Ba$_2$SrSeO$_6$ (Fm$\bar{3}$m), (110) surface plane, film 8.8 angstroms in thickness by mBEEF -> ionization potential 5.06 eV
Pt$_4$Cu$_3$Sn (I4/mmm), (100) surface plane, film 4.0 angstroms in thickness by SevenNet-0 (machine-learned potential) -> surface energy γ 1.45 J/m²
Mg$_3$RhAg (C2/c), indium dopant on a magnesium site (next to 2 Ag, 9 Mg and 3 Rh), 1 of 18 replaced by r²SCAN -> ΔE$_{sub}$ -0.13 eV
Ti$_6$BP$_2$ (P$\bar{6}$2m), (10$\bar{1}$0) surface plane, film 22.6 angstroms in thickness by r²SCAN -> mean density of states in a window of roughly ±0.2 eV centred on E$_F$ 0.651 states/eV per atom
Hf$_3$PdNiAuAl$_3$ (P3), neutral gold on the aluminum site, 27-site supercell, all Δμ = 0 relative to the elemental phases by GGA-PBEsol -> defect formation energy 0.28 eV
cobalt diselenide (C2/m) by DFT-LDA -> mean density of states in a window of roughly ±0.2 eV centred on E$_F$ 0.369 states/eV per atom
Na$_2$AgPO$_4$ (I$\bar{4}$2m), neutral sodium on the silver site, 32-atom simulation cell by r²SCAN -> theoretical largest E$_g$ near the Fermi energy 2.221 eV, theoretical occupied-unoccupied gap 2.221 eV
BiSbAs$_2$ (Pm), tin dopant on an arsenic site (next to 2 Bi and 4 Sb), 1 of 16 replaced by r²SCAN+SOC -> mean density of states in a window of roughly ±0.4 eV centred on E$_F$ 0.179 states/eV per atom
SrCrNiP2 (I-4m2), (100) surface, 3.8 Å film by r²SCAN (remark: doubtful) -> surface energy γ 0.98 J/m²
BaNb7O9 (P4/mmm), Na substituting for Nb (site 1 of 3), 1 in 14 by r²SCAN -> mean density of states in a window of roughly ±0.4 eV centred on E$_F$ 0.206 states/eV per atom
hafnia (Pbcn) by HSEsol+SOC -> theoretical energy band gap 6.30 eV; vs experimental value: HfO2 (monoclinic, P21/c): band gap 5.54 eV (single crystal, optical measurement quoted from earlier work)
plutonium tribromide (Cmcm), atomically thin sheet, 1-layer by LDA+U -> magnetization M 1.25 Bohr magnetons per atom